DFT results

| Crystal | Space group | Case | Functional | Remark | Result | experiment |
|---|---|---|---|---|---|---|
| Ca2Al2O5 | Ima2 | Ag substituting for Al (4-fold site), 1 in 8 | DFT (PBEsol) | - | calculated max. energy gap near E_F 3.398 eV; calculated highest occupied to lowest unoccupied eigenvalue gap 0.000 eV | - |
| Al₂Ga₂BAs₅ | R3m | - | r²SCANh | - | calculated max. energy gap near E_F 0.891 eV; calculated highest occupied to lowest unoccupied eigenvalue gap 0.891 eV | - |
| Hf₄CaSr₃O₁₂ | Pm | - | r²SCAN+rVV10 | - | calculated max. energy gap near E_F 4.802 eV; calculated highest occupied to lowest unoccupied eigenvalue gap 4.802 eV | - |
| Pb₅S₄Se | I4/m | bromine at the selenium position, 1 out of 4 | DFT-LDA | - | calculated max. energy gap near E_F 0.370 eV; calculated highest occupied to lowest unoccupied eigenvalue gap 0.000 eV | - |
| stannite CZGS | I4̄2m | - | HSE06 hybrid DFT | - | calculated max. energy gap near E_F 1.712 eV; calculated highest occupied to lowest unoccupied eigenvalue gap 1.712 eV | band gap = 2.25 eV (stannite, 300 K, direct) |
| La₃SeO₃ | R3̄ | nitrogen at the oxygen position, 16.7% N doping | PBEsol0 | doubtful | calculated max. energy gap near E_F 1.542 eV | - |
| ZrTeS4 | Pmn21 | - | r²SCAN+D3(BJ) | - | calculated max. energy gap near E_F 1.332 eV; calculated highest occupied to lowest unoccupied eigenvalue gap 1.332 eV | - |
| wurtzite-stannite CdCu₂SiS₄ | - | platinum at the cadmium position, 1 out of 4 | r²SCAN-L | - | calculated max. energy gap near E_F 1.022 eV; calculated highest occupied to lowest unoccupied eigenvalue gap 0.000 eV | undoped CdCu2SiS4 (wurtz-stannite, Pmn21): band gap = 2.45 eV (300 K, indirect) |
| cubic trizinc dinitride | - | gallium at the zinc position, 1 out of 24 | HSE06 hybrid DFT | - | calculated max. energy gap near E_F 0.676 eV; calculated highest occupied to lowest unoccupied eigenvalue gap 0.000 eV | Zn3N2 (cubic anti-bixbyite, Ia-3): optical gap = 1.32 eV (film, optical transmittance and reflectance) |
| Ga₆N₃P₂As | C222 | mercury at the gallium position (site 2 of 2), 8.33% Hg doping | MVS | doubtful: the cells may be in different spin or electronic states, so their differences needn't come from the stated change | calculated max. energy gap near E_F 0.927 eV | - |
| Cs₄AsI | R3̄m | - | HSE06 hybrid DFT | - | calculated max. energy gap near E_F 0.351 eV; calculated highest occupied to lowest unoccupied eigenvalue gap 0.351 eV | - |
| SnCd₄GeO₈ | C2/m | neutral native germanium interstitial, 28-atom host supercell | DFT (PBEsol) | - | calculated max. energy gap near E_F 0.408 eV; calculated highest occupied to lowest unoccupied eigenvalue gap 0.408 eV | - |
| NbLaNaKO₅ | P4/nmm | ruthenium at the niobium position, 1 out of 4 | DFT (PBEsol) | doubtful: the cell isn't fully relaxed | calculated max. energy gap near E_F 1.016 eV; calculated highest occupied to lowest unoccupied eigenvalue gap 0.767 eV | - |
| Al5As3Sb2 | Cm | - | r²SCAN50 | - | calculated max. energy gap near E_F 3.268 eV; calculated highest occupied to lowest unoccupied eigenvalue gap 3.268 eV | - |
| triclinic bismuth orthotantalate | - | rhenium at the tantalum position (site 1 of 2), 1 out of 4 | HSE06 hybrid DFT | doubtful: the cell isn't fully relaxed | calculated max. energy gap near E_F 1.210 eV; calculated highest occupied to lowest unoccupied eigenvalue gap 1.210 eV; net μ_spin per cell 2 Bohr magnetons; max. atomic spin moment m_s 1.008 Bohr magnetons | undoped BiTaO4 (P-1): band gap = 2.77 eV (powder, UV-visible diffuse reflectance) |
| SrBiO3 | R3 | neutral Sr vacancy (site 1 of 2), 30-atom cell | DD-r²SCANH | doubtful: the moment doesn't fit the electron count, so bands are partly filled on this k-mesh | calculated max. energy gap near E_F 0.756 eV; calculated highest occupied to lowest unoccupied eigenvalue gap 0.000 eV; net μ_spin per cell 1 Bohr magnetons; max. atomic spin moment m_s 0.123 Bohr magnetons | - |
| Ge₅C | P3̄m1 | silicon at the germanium position (site 4 of 5), 1 out of 40 | HSE06 hybrid DFT | - | calculated max. energy gap near E_F 0.226 eV; calculated highest occupied to lowest unoccupied eigenvalue gap 0.226 eV | - |
| Hf3Pd4Bi2Sb2 | Fmm2 | - | M06-SX | - | calculated max. energy gap near E_F 0.373 eV; calculated highest occupied to lowest unoccupied eigenvalue gap 0.373 eV | - |
| Pb3SnSSe3 | P1 | neutral Pb vacancy (site 3 of 3), 32-atom cell | mTASK | - | calculated max. energy gap near E_F 0.678 eV; calculated highest occupied to lowest unoccupied eigenvalue gap 0.678 eV | - |
| HgRb₆S₄ | P6₃mc | nitrogen at the sulfur position (8-fold site), 1 out of 16 | r²SCAN+rVV10 | - | calculated max. energy gap near E_F 1.186 eV; calculated highest occupied to lowest unoccupied eigenvalue gap 1.186 eV | - |
| PtLi₈O₆ | R3̄ | - | r2SCAN meta-GGA | - | calculated max. energy gap near E_F 2.666 eV; calculated highest occupied to lowest unoccupied eigenvalue gap 2.666 eV | - |
| Al2PAs | P-4m2 | - | r2SCAN meta-GGA | - | calculated max. energy gap near E_F 1.789 eV; calculated highest occupied to lowest unoccupied eigenvalue gap 1.789 eV | - |
| Al₃Ga₂In₂N₇ | R3m | tin at the gallium position (site 1 of 2), 1 out of 6 | HSE06 hybrid DFT | doubtful: the run may have ended in a false, metastable or unconverged electronic or spin state | calculated max. energy gap near E_F 1.244 eV | - |
| Al₂Ga₂PAs₃ | Cm | neutral aluminum vacancy defect (next to 2 As and 2 P), 32-atom host supercell | MS0 | doubtful: a missing or small moment may come from starting with too little spin, or none | calculated max. energy gap near E_F 1.440 eV | - |
| Zn₂HgO₃ | Fdd2 | cadmium at the zinc position (site 1 of 3), 1 out of 8 | r2SCAN meta-GGA | - | calculated max. energy gap near E_F 0.216 eV; calculated highest occupied to lowest unoccupied eigenvalue gap 0.045 eV | - |
| ZrSnS4 | C2/m | neutral O interstitial, 36-atom cell | HSE06+D3(BJ) | - | calculated max. energy gap near E_F 1.911 eV; calculated highest occupied to lowest unoccupied eigenvalue gap 1.911 eV | - |
| KHBr₂ | P6₃/mmc | - | r²SCAN+D3(BJ) | - | calculated max. energy gap near E_F 5.198 eV; calculated highest occupied to lowest unoccupied eigenvalue gap 5.198 eV | - |
| Cs₂GeAs₂ | Ibam | - | DD-PBE0 | - | calculated max. energy gap near E_F 1.843 eV; calculated highest occupied to lowest unoccupied eigenvalue gap 1.843 eV | - |
| In3AlP3As | Cm | - | HSE06 hybrid DFT | - | calculated max. energy gap near E_F 1.703 eV; calculated highest occupied to lowest unoccupied eigenvalue gap 1.703 eV | - |
| CuBaSb | P6₃/mmc | tellurium at the antimony position, 1 out of 8 | HSE06 hybrid DFT | - | calculated max. energy gap near E_F 0.304 eV; calculated highest occupied to lowest unoccupied eigenvalue gap 0.000 eV | - |
| β-trisilicon tetranitride | - | lithium at the silicon position, 1 out of 18 | HLE16 | - | calculated max. energy gap near E_F 4.062 eV; calculated highest occupied to lowest unoccupied eigenvalue gap 0.000 eV | undoped Si3N4 (c (cubic), Fd-3m): band gap = 4.8 eV |
| CsK4CuO2Se | P4/mmm | Cd substituting for Cu, 1 in 4 | r2SCAN meta-GGA | - | calculated max. energy gap near E_F 0.832 eV; calculated highest occupied to lowest unoccupied eigenvalue gap 0.000 eV | - |